* Al6P5As [P3m1]: PET-OMAD-S (machine-learned potential) shear modulus (Hill average) 41.72 GPa, Young's modulus (Hill average) 106.7 GPa, elastic constant C11 144.2 GPa, elastic constant C12 53.00 GPa, elastic constant C13 43.60 GPa, elastic constant C33 153.1 GPa
* YHg [Pm-3m]: PET-OMAD-S (machine-learned potential) shear modulus (Hill average) 26.49 GPa, Young's modulus (Hill average) 70.23 GPa, elastic constant C11 90.06 GPa, elastic constant C12 55.49 GPa, elastic constant C44 35.28 GPa, Poisson's ratio (Hill average) 0.325
* orthorhombic Ni2AgIn3 [Cmmm]: PET-OMat-S (machine-learned potential) shear modulus (Hill average) 34.63 GPa, Young's modulus (Hill average) 91.49 GPa, Poisson's ratio (Hill average) 0.321, longitudinal speed of sound in a polycrystal 4.014 km/s, transverse speed of sound in a polycrystal 2.061 km/s, elastic Debye temperature 256.0 K
* Heusler TiAlRu2 [Fm-3m]: MACE-MPA-0 (machine-learned potential) shear modulus (Hill average) 104.5 GPa, Young's modulus (Hill average) 266.8 GPa, elastic constant C11 392.6 GPa, elastic constant C12 101.9 GPa, elastic constant C44 83.61 GPa, Poisson's ratio (Hill average) 0.276
* monoclinic BiSc2GaN4 [C2/m]: PET-OMAD-S (machine-learned potential) shear modulus (Hill average) 87.34 GPa, Young's modulus (Hill average) 223.1 GPa, Poisson's ratio (Hill average) 0.277, longitudinal speed of sound in a polycrystal 6.250 km/s, transverse speed of sound in a polycrystal 3.471 km/s, elastic Debye temperature 500.5 K
* trigonal Al2AsBi [P3m1]: DFT-PBEsol (remark: doubtful) shear modulus (Hill average) 24.92 GPa, Young's modulus (Hill average) 64.84 GPa, elastic constant C11 88.39 GPa, elastic constant C12 45.03 GPa, elastic constant C13 27.48 GPa, elastic constant C33 112.7 GPa
* orthorhombic PdNiSi2 [Pmn2_1]: PET-OMat-S (machine-learned potential) shear modulus (Hill average) 55.54 GPa, Young's modulus (Hill average) 148.3 GPa
* Hg2SSe [P-4m2]: DFT-PBEsol shear modulus (Hill average) 14.43 GPa, Young's modulus (Hill average) 39.82 GPa, elastic constant C11 81.54 GPa, elastic constant C12 34.66 GPa, elastic constant C13 50.17 GPa, elastic constant C33 66.01 GPa
* cubic CaSnO3 [Pm-3m], in the PbSnO3 lattice: PET-MAD-S 1.6 (machine-learned potential) shear modulus (Hill average) 86.14 GPa, Young's modulus (Hill average) 212.4 GPa, elastic constant C11 276.4 GPa, elastic constant C12 60.34 GPa, elastic constant C44 73.99 GPa [measured: unstrained CaSnO3 (Pnma): shear modulus = 88 GPa (powder, ultrasonic interferometry)]
* hexagonal TaNb2CN2 [P-6m2]: MACE-MPA-0 (machine-learned potential) shear modulus (Hill average) 115.7 GPa, Young's modulus (Hill average) 310.5 GPa, elastic constant C11 531.9 GPa, elastic constant C12 251.2 GPa, elastic constant C13 204.3 GPa, elastic constant C33 559.9 GPa
* monoclinic Sr2SiN2Cl2 [C2/m]: SevenNet-0 (machine-learned potential) shear modulus (Hill average) 16.27 GPa, Young's modulus (Hill average) 43.01 GPa, Poisson's ratio (Hill average) 0.322, longitudinal speed of sound in a polycrystal 4.462 km/s, transverse speed of sound in a polycrystal 2.287 km/s, elastic Debye temperature 268.0 K
* trigonal ordered InAs0.5Sb0.5 [P3m1], in the In2PSb lattice: DFT-PBE shear modulus (Hill average) 20.83 GPa, Young's modulus (Hill average) 55.28 GPa, elastic constant C11 82.53 GPa, elastic constant C12 42.51 GPa, elastic constant C13 32.09 GPa, elastic constant C33 100.2 GPa